First-principles data

r2SCAN+SOC gives Zr4V8W4C7N [Fmm2] a calculated VBM–CBM gap of 0.00 eV. r2SCAN meta-GGA gives the (110) surface plane of AlSb [P42/mnm] (13.3 Å film) an ionisation energy of 5.15 eV. Experimentally, AlSb (F-43m) has an ionisation energy of 5.22 eV ((110) face).